Computed values

PtTe₂ (platinum ditelluride) in P2₁/c
functional: r2SCAN+rVV10
theoretical electronic band gap: 0.00 eV
measured: PtTe2 (1T monolayer, P-3m1): band gap = 0.51 eV (monolayer, film, scanning tunneling spectroscopy)

namansilite (NaMnSi₂O₆), treated as non-magnetic
functional: DFT-r2SCAN
lattice parameter a: 9.570 Å
b lattice parameter: 8.546 Å
c lattice constant: 5.181 Å
ρ_calc: 3.773 g/cc
average nearest-neighbour interatomic distance: 1.720 Å
measured: NaMnSi2O6 (C2/c): a = 9.513, b = 8.621, c = 5.354 Å (295 K, on the paper's own axes); NaMnSi2O6 (clinopyroxene, C2/c): density = 3.51 g/cm³

AuSn in P2₁/m
functional: DFT-HSE06
remark: doubtful: it includes the strain energy of another functional's geometry
formation energy per atom: -0.10 eV atom⁻¹
measured: AuSn (P63/mmc): formation enthalpy = -30.5 kJ/mol, or -0.158 eV per atom (at 273 K, by metal solution calorimetry)

HfZr₄Zn in P4/mmm
functional: LDA (VWN)
D(E) averaged from about 0.2 eV below to about 0.2 eV above E_F: 1.337 states/eV per atom

Hg₂BiSbO₆ in R-3
functional: mBJ
hole effective mass (harmonic mean over directions): 1.125 m_e
median of the energy distribution of optical transitions: 6.987 eV

HfZr7C4N in R3m
functional: DFT-r2SCAN
lattice parameter a: 6.627 Å
c lattice constant: 16.13 Å
ρ_calc: 7.141 g/cc
average nearest-neighbour interatomic distance: 2.286 Å

PdCo₃Ni₄Ge₄ in P3m1
functional: MACE-MPA-0 (machine-learned potential)
remark: without LO-TO splitting
highest-frequency Γ mode without LO–TO splitting: 278 cm⁻¹

Ba5Mg in P4/mmm
functional: HISS
cell volume per atom: 60.3 Å³ per atom

HfRhIn₅ in P4/mmm, pressurized to 0.5 GPa
functional: DFT-r2SCAN
relative change in volume ΔV/V_0: -0.523 %

β-cristobalite silica in Fd-3m
functional: DFT-r2SCAN
cell volume per atom: 16.9 Å³ per atom
measured: volume = 15.04 Å³/atom (diffraction)

BSe (boron monoselenide) in R-3m, pressurized to 4 GPa
functional: DFT (LDA)
average electron effective mass: 0.31 m_e

Ti₂Fe₂RhPtAl₂ in P-4m2
functional: DFT-r2SCAN
theoretical electronic band gap: 0.00 eV

TiTaW₄ in F-43m
functional: WC
D(E) averaged from about 0.2 eV below to about 0.2 eV above E_F: 0.538 states/eV per atom

LaPd₂Sb in Fm-3m
functional: GW (G0W0 from PBEsol)
theoretical electronic band gap: 0.00 eV

TiTe₂ (titanium ditelluride) in P6₃/mmc
functional: r2SCAN+D3(BJ)
D(E) averaged from about 0.2 eV below to about 0.2 eV above E_F: 0.353 states/eV per atom
shear modulus (VRH average): 17.48 GPa
polycrystalline Young's modulus (Hill): 44.75 GPa
ΔE vs. 1T structure: 112.6 meV per atom
ν_VRH: 0.280

Ti₃SnO₈ in P2
functional: GFN1-xTB (tight binding)
hole effective mass (harmonic mean over directions): 1.176 m_e

Hf₂TiO in Cc, fixed Hf₂ZrO cell
functional: DFT-PBEsol
Debye temperature (elastic): 305.3 K

Co2PdFe4 in I4mm, +0.8% biaxial strain in the (110) plane
functional: EAM (force field)
ΔE vs. the undeformed cell: 1.515 meV per atom
mean in-plane stress σ_∥ (positive = tensile): 2.504 GPa

CaMgCo₄ in F-43m, uniaxial strain ε = +1.5% along [001]
functional: DFT-PBEsol
D(E) averaged from about 0.2 eV below to about 0.2 eV above E_F: 1.216 states/eV per atom
near-E_F spin polarization: -73.79 %
max. atomic spin moment m_s: 1.484 μB
MAE per atom (> 0 for easy axis): 0.024 meV per atom
E_MCA/V (easy axis positive): 0.280 MJ/m³
orbital moment m_orb of the most strongly magnetic element: 0.096 μB

La₈Sb₃As₂S₃ in C2/m, uniaxial [001] strain of +1%, laterally clamped
functional: HSEsol+SOC
D(E) averaged from about 0.4 eV below to about 0.4 eV above E_F: 0.308 states/eV per atom

In2Ga2AsSb3 in R-3m
functional: r2SCAN+D3(BJ)-ATM
cell volume per atom: 24.3 Å³ per atom

La₂YBiTe₂ in Imm2, uniaxial [001] strain of +2.4%, laterally clamped
functional: DFT-r2SCAN
average nearest-neighbour interatomic distance: 3.200 Å
minimum distance from Te to its nearest neighbors: 3.183 Å
maximum first-shell bond length around tellurium: 3.336 Å

SrLaInO₄ in I4mm
functional: WC
lowest q = 0 optical phonon frequency ν_opt (minus sign if imaginary): -106.8 cm⁻¹

In4GaP3As2 in Imm2
functional: DFT-HSE06
onset of the high-absorption region (α ≥ 10/μm): 2.391 eV
power reflection coefficient at 589 nm: 31.92 %
RI at 589 nm: 3.573
Im(ñ) at 589 nm: 0.284
RI at 193 nm: 1.701
Im(ñ) at 193 nm: 2.642